First-principles data

At the optB86b-vdW level, ordered MgSe0.5Te0.5 in R3m, no. 160 shows a calculated E_g of 1.76 eV. According to hybrid DFT (HSE06), CaCl4 in P-1, no. 2 has a calculated E_g of 3.94 eV. According to DFT (r2SCAN), La2OS2 in P4/nmm, no. 129 has a calculated E_g of 0.33 eV. According to HISS+SOC, GaB3N3As in R3m, no. 160 (remark: doubtful) has a calculated E_g of 0.26 eV. According to hybrid DFT (HSE06), Al2B3N5 in R3m, no. 160 ((0001) biaxial strain, ε = -2.25%) has a calculated E_g of 3.67 eV. At the DFT-PBEsol level, Mg2BaSb2 in I4/mmm, no. 139 (at the lattice parameters of BaMg2Bi2) shows a calculated E_g of 0.28 eV. According to GW (G0W0@PBEsol), Bi2CaO6 in P-31m, no. 162 has a calculated E_g of 2.49 eV. According to DFT-PBEsol, KH3N3C3O3Cl in R3m, no. 160 (remark: doubtful: it relaxed to a cell whose proportions differ from the given one's by over 8%) has a calculated E_g of 4.76 eV. At the hybrid DFT (HSE06) level, ScLaGe2 in Amm2, no. 38 shows a calculated E_g of 0.00 eV. According to DFT-PBEsol, Sn2Zn2Sb3P in C2, no. 5 has a calculated E_g of 0.00 eV. According to PBEsol+DMFT, InMn2SbO6 in R3, no. 146 (at the lattice parameters of Mg2InSbO6) has a calculated E_g of 2.25 eV. According to r2SCAN+D3(BJ), Sb2Se2Te in R3m, no. 160 ([0001] axis strained uniaxially by -0.5%) has a calculated E_g of 0.50 eV. According to sX-LDA, lutetium oxysulfide in P63/mmc, no. 194 (at the lattice parameters of Sc2O2S) has a calculated E_g of 3.92 eV. When unstrained Lu2O2S (P-3m1) is measured, the band gap is 4.48 eV (powder, diffuse reflectance). According to hybrid DFT (HSE06), AlCuAg2 in Pmmm, no. 47 has a calculated E_g of 0.00 eV. According to DFT (r2SCAN), MgHgTe2 in R3m has a calculated E_g of 0.60 eV. At the SG4 level, Nb6TaTi in Amm2, no. 38 shows a calculated E_g of 0.00 eV. At the AM05 level, Cu2CaAs2 in P-3m1, no. 164 shows a calculated E_g of 0.00 eV. According to HSE12, PtAg in P4/nmm, no. 129 has a calculated E_g of 0.00 eV. At the TASK level, Cs2PoI6 in I4/m, no. 87 shows a calculated E_g of 2.41 eV. At the r2SCAN+D4 level, In2SeS in Cm (-1% uniaxial strain along [010]) shows a calculated E_g of 1.55 eV. At the hybrid DFT (HSE06) level, AlGaB2As4 in Cm, no. 8 shows a calculated E_g of 1.31 eV. According to DFT (LDA), ZnPt2Rh in Cmmm, no. 65 has a calculated E_g of 0.00 eV. At the hybrid DFT (HSE06) level, GaB3PAs3 in Cm shows a calculated E_g of 0.93 eV. According to hybrid DFT (HSE06), MgTa3 in P4/mmm, no. 123 (at the lattice parameters of Ta3In) has a calculated E_g of 0.00 eV.